At the MACE-MPA-0+D3(BJ) (machine-learned potential) level, Zn2HfSnO6 (R3, #146) (remark: without LO-TO splitting) shows a top zone-centre optical mode of 721 cm-1.
At the PBEsol level, Co2NF (P-4m2, #115) (remark: without LO-TO splitting) shows a top zone-centre optical mode of 919 cm-1.
At the PBEsol level, Sn3SiO8 (R-3, #148) ((0001) in-plane biaxial strain of +1.6%) (remark: without LO-TO splitting) shows a top zone-centre optical mode of 692 cm-1.
According to PBE, wurtzite CdS (P63mc) (+2% biaxial strain in the (0001) plane) (remark: without LO-TO splitting) has a top zone-centre optical mode of 274 cm-1. In the lab, CdS (F-43m) shows a highest zone-centre phonon of 246 cm⁻¹ (film, 4.1 nm, 100 K, in situ resonant Raman).
At the r2SCAN level, LaCu2InO4 (C2/m, #12) ((001) in-plane biaxial strain of +2%) (remark: without LO-TO splitting) shows a top zone-centre optical mode of 640 cm-1.
According to PBE, beta-Si3N4 (P63/m, #176) (initial structure: P63) (remark: without LO-TO splitting) has a top zone-centre optical mode of 1029 cm-1. As measured, it has a highest zone-centre phonon of 1047 cm⁻¹ (Raman).
At the r2SCAN level, SnGe3 (P-4m2, #115) ((100) in-plane biaxial strain of +2%) (remark: without LO-TO splitting) shows a top zone-centre optical mode of 254 cm-1.
According to PBE, HfSiC2 (P63mc) (remark: without LO-TO splitting) has a top zone-centre optical mode of 799 cm-1.